- orthorhombic hafnium germanate (HfGeO₄) [Pmn2₁, no. 31]: MACE-MPA-0 (machine-learned potential) average volume per atom 18.3 Å³ per atom; vs measured: HfGeO4 (I41/a): volume = 10.34 Å³/atom (diffraction)
- orthorhombic ZrSi₂O₆ [C222, no. 21]: PBE0@PBE calculated electronic band gap 7.54 eV
- Ag3Zn3Sn2 [Pmm2]: PET-OMat-S (machine-learned potential) bulk elastic modulus 59 GPa
- Ba2ZrSnO6 [P4/mmm]: r2SCAN0 calculated direct gap Eg,dir 6.118 eV; vs measured: BaZr0.5Sn0.5O3 (alloy, Pm-3m): band gap = 4.2 eV (UV-vis diffuse reflectance at room temperature)
- tetragonal Ru₂NbTa [P4/mmm, no. 123]: PET-MAD-S 1.6 (machine-learned potential) (remark: doubtful: it relaxed to a cell whose proportions differ from the given one's by over 8%) average volume per atom 15.8 Å³ per atom
- monoclinic MoW₂Ge₂Si₄ [Cm, no. 8]: PET-OMAD-S (machine-learned potential) isotropic shear modulus μ (Hill approximation) 153.5 GPa, Hill-averaged Young's modulus 366.7 GPa
- tetragonal Pd₂B [I4/mcm, no. 140]: PET-OMat-S (machine-learned potential) average volume per atom 12.0 Å³ per atom; vs measured: Pd2B (Pnnm): volume = 12.47 Å³/atom (diffraction)
- TaNbN2 [Pm]: PET-OMAD-S (machine-learned potential) average volume per atom 11.3 Å³ per atom
- hexagonal ReMoS₂Se₂ [P-6m2, no. 187]: r2SCAN+D3(BJ) density of states N(E) averaged over approximately EF ± 0.2 eV 0.381 states/eV per atom
- tetragonal HgMgS₂ [P-4m2, no. 115], (001) biaxial strain, ε = -3.6%: HSE06@PBE calculated direct gap Eg,dir 2.114 eV
- bcc Sn [Im-3m]: LDA average volume per atom 25.6 Å³ per atom; vs measured: Sn (I41/amd): volume = 27.05 Å³/atom (diffraction)
- MgCdSn2O6 [Cm], -3% uniaxial strain along [100]: PBE calculated electronic band gap 1.30 eV
- orthorhombic Zn₃Mg₂Te₅ [Imm2, no. 44]: PBE average volume per atom 31.9 Å³ per atom
- Zr3Al [Pm-3m]: PBEsol density of states N(E) averaged over approximately EF ± 0.2 eV 0.719 states/eV per atom, Fermi velocity averaged over the Fermi surface 3.418 10⁵ m/s
- rhombohedral SnHfO₄ [R-3m, no. 166], external pressure of 8 GPa: SevenNet-l3i5 (machine-learned potential) average volume per atom 10.8 Å³ per atom
- rhombohedral AlIn₆As₄Sb₃ [R3m, no. 160], (0001) biaxial strain, ε = -2%: PBE total energy per atom referenced to zero strain 7.820 meV atom⁻¹, average in-plane stress (tensile positive) -2.030 GPa
- rhombohedral HfSrP₂ [R-3m, no. 166], external pressure of 1.5 GPa: PBEsol density of states N(E) averaged over approximately EF ± 0.2 eV 0.156 states/eV per atom, Fermi velocity averaged over the Fermi surface 6.097 10⁵ m/s
- orthorhombic NbInTe₄ [Imma, no. 74]: r²SCAN average volume per atom 32.3 Å³ per atom
- rhombohedral TaLiF₃ [R-3, no. 148], lattice parameters set to LiVF₃ values: PBEsol mean distance to the closest neighbouring atom 1.907 Å, mean bond length between the Ta site and its 6 nearest neighbours 2.173 Å
- fcc Ir [Fm-3m]: PBE stiffness matrix element C44 259.6 GPa, unscreened plasma energy averaged over polarisation directions 10.42 eV, directionally averaged resistivity–mean free path product 3.739 10⁻¹⁶ Ω m², aggregate shear-wave velocity VS 3.192 km/s, θD^el 432.1 K; vs measured: C44 = 256 GPa (single crystal, 300 K), transverse speed of sound = 3050 m/s (fcc), Debye temperature = 425 K (A1); Ir (Fm-3m): product of resistivity and mean free path = 3.8 10⁻¹⁶ Ω m² (film, 295 K, by Fuchs' model, Fuchs-Sondheimer fit of resistivity against thickness)
- tetragonal SnZrSr₂O₆ [I4/m, no. 87], +2% (110) biaxial strain, out-of-plane dimension fixed: PBEsol (remark: doubtful) harmonic average of the effective mass of holes over crystal directions 1.998 m_e
- rhombohedral MgSrS₂ [R-3m, no. 166]: revPBE harmonic average of the effective mass of holes over crystal directions 0.490 m_e
- MnP-type nickel monosilicide, applied [010]–[100] shear of +1.5%: PBEsol density of states N(E) averaged over approximately EF ± 0.2 eV 0.264 states/eV per atom, total energy per atom referenced to zero strain 1.174 meV atom⁻¹, shear component of the stress tensor 2.117 GPa
- monoclinic Ti₂NbHf₃N₆ [C2/m, no. 12]: LAK density of states N(E) averaged over approximately EF ± 0.4 eV 0.409 states/eV per atom
- orthorhombic ReW₂O₉ [Cmmm, no. 65], uniaxial [100] strain of +1.5%: PBE a-axis length 5.487 Å, cell length b 16.05 Å, c 3.818 Å, ρ_calc 6.891 g/cm3, mean distance to the closest neighbouring atom 1.904 Å, longest Re–neighbour distance in the first coordination sphere 1.909 Å
- trigonal ZnMgO₂ [P3m1, no. 156], (0001) biaxial strain, ε = +0.5%: SevenNet-l3i5 (machine-learned potential) total energy per atom referenced to zero strain 0.370 meV atom⁻¹, average in-plane stress (tensile positive) 0.957 GPa
- cubic PbSiO₄ [F-43m, no. 216]: r²SCAN calculated electronic band gap 1.28 eV
- CdSnTe₂, two-dimensional structure: PBEsol mean distance to the closest neighbouring atom 2.935 Å, thickness between the outermost atoms 3.422 Å, a-axis length 4.243 Å, mean bond length between the Cd site and its 3 nearest neighbours 3.010 Å
- Ca2ZrPbO6 [P4/mmm]: MACE-MPA-0 (machine-learned potential) isotropic shear modulus μ (Hill approximation) 63.86 GPa, Hill-averaged Young's modulus 166.3 GPa, stiffness matrix element C11 223.4 GPa, stiffness matrix element C12 125.1 GPa, stiffness matrix element C13 70.74 GPa, stiffness matrix element C33 279.1 GPa
- monoclinic Pd₂PtVSi₄ [Pm, no. 6]: PET-OMat-S (machine-learned potential) isotropic shear modulus μ (Hill approximation) 57.05 GPa, Hill-averaged Young's modulus 151.9 GPa, Poisson's ratio from the Hill-averaged bulk and shear moduli 0.332, longitudinal sound speed in the polycrystalline material 5.313 km/s, aggregate shear-wave velocity VS 2.667 km/s, θD^el 362.9 K
- alpha-alumina: HSE06@PBE calculated direct gap Eg,dir 7.977 eV; vs measured: band gap = 8.8 eV
- monoclinic GeVN₂F₂ [Pm, no. 6]: HSE03 net magnetic moment μ 0.17 μ_B/atom